Calculated properties

Formula; Space group; System; Functional; Volume [Å3/atom]; expt.
RbLi2BiCl6; R-3, #148; -; PET-OMat-S (machine-learned potential); 31; -
AgHg2InSe2S2; Cm, #8; -; HSE06; 27; -
Si2GeSn; P3m1, #156; -; PET-OMAD-S (machine-learned potential); 24; -
V2W; P-3m1, #164; -; PET-MAD-S 1.6 (machine-learned potential); 14; -
TiSnS4; I-4, #82; -; LDA; 24; -
InSnSb; P3m1, #156; +0.75% [0001] uniaxial strain; SevenNet-0 (machine-learned potential); 31; -
ZnMg2; I4/mcm, #140; -; PET-OMat-S (machine-learned potential); 20; -
TiAl2; P21/m; -; rVV10; 16; TiAl2 (Cmmm): volume 16.09 Å³/atom (diffraction)